Simulation summary

We ran r2SCAN meta-GGA on Cr2CN (R-3m, #166) (spin polarisation off) and found that its cell volume per atom is 8.3 Å3/atom.

We ran DFT-LDA on BaTiO3 (Amm2) and found that its mean clamped-ion dielectric constant is 6.021 and its orientationally averaged refractive index in the long-wavelength limit is 2.454. As measured, it has a refractive index of 2.395 (orthorhombic, at 589 nm, least principal value). As measured, BaTiO3 (tetragonal perovskite, P4mm) has an electronic permittivity of 5.3 (single crystal, ellipsometry).

We ran r²SCAN+D3(BJ) on InS (indium(II) sulfide) (Fm-3m, #225) and found that its ΔHf is -0.62 eV atom⁻¹. In experiments on InS (Pnnm), the formation enthalpy is -32 kcal/mol (298 K).

We ran GGA-PBE on rhombohedral bismuth iron oxide ((10-10) biaxial strain, ε = -1%) (remark: not the ground state) and found that its DOS near EF (about ±0.2 eV) is 0.614 states/eV per atom, its spin polarisation near the Fermi level is -54.73 %, its maximum local spin moment is 3.301 μ_B, its E_strain is 1.321 meV/atom and its mean in-plane stress σ∥ (positive = tensile) is -1.280 GPa. As measured, BiFeO3 (R3c) has an ordered moment of 3.9 μB (for Fe, give or take 0.2, including the spin that spreads onto neighbouring oxygen, at 5 K, by inelastic neutron scattering, on a single crystal).

We ran r²SCAN+D4 on antifluorite magnesium methanide (uniaxial [001] strain of -3.6%, laterally clamped) and found that its electron effective mass is 0.27 m_e.

We ran GGA-PBEsol on AlAg3 (Pm-3m) (remark: doubtful: it includes the strain energy of another functional's geometry) and found that its ΔHf is -0.07 eV atom⁻¹.

We ran SevenNet-l3i5 (machine-learned potential) on Ga2AlP3 (I-4m2, #119) and found that its bulk modulus B0 is 78 GPa.

We ran GGA-PBE on ZnS (zinc monosulfide) (P3121, #152) and found that its crystallographic density Dx is 4.857 g/cm3, its mean NN distance is 2.505 Å, its length of lattice vector a is 3.611 Å, its unit cell dimension c is 8.849 Å and its average distance from the Zn site to its 6 nearest neighbors is 2.554 Å. Experimentally, ZnS (wurtzite 2H, P63mc) has a density of 4.09 g/cm³ (X-ray density).

We ran PBE+D3(BJ) on BiTeCl (bismuth tellurium chloride) (P63mc, #186) ((0001) biaxial strain, ε = +1%) and found that its length of lattice vector a is 4.287 Å, its unit cell dimension c is 12.31 Å, its crystallographic density Dx is 6.306 g/cm3, its mean NN distance is 2.996 Å, its shortest Bi nearest-neighbour distance is 2.981 Å and its longest Bi bond length in the first coordination shell is 3.027 Å. As measured, unstrained BiTeCl (P63mc) has a = 4.241 Å.

We ran r2SCAN meta-GGA on SbNbO4 (P21/c) and found that its cell volume per atom is 14.0 Å3/atom. Experiment gives SbNbO4 (Pna21) a volume of 13.47 Å³/atom (diffraction).

When BeIn2P2S (P-6m2, #187) is calculated with r2SCAN meta-GGA, the electron effective mass is 0.38 m_e.

When Zn2STe (Cm, #8) is calculated with SevenNet-0 (machine-learned potential), the cell volume per atom is 24.7 Å3/atom.

We ran GGA-PBE on NbVN2 (Pmma, #51) ((010) biaxial strain, ε = +1%) and found that its longest N bond length in the first coordination shell is 2.177 Å and its strain along the (010) plane normal is -0.566 %.

We ran GGA-PBEsol on WMo3 (P2/m, #10) (+2.4% axial strain in the [001] direction) and found that its calculated band gap is 0.00 eV.

We ran GGA-PBEsol on PbHgSeTe (P3m1, #156) (remark: doubtful: the gap is so narrow that the bands may be crossed or inverted) and found that its calculated band gap is 0.09 eV.

When Ca3Ga (Fm-3m, #225) is calculated with DFT-LDA, the calculated band gap is 0.00 eV.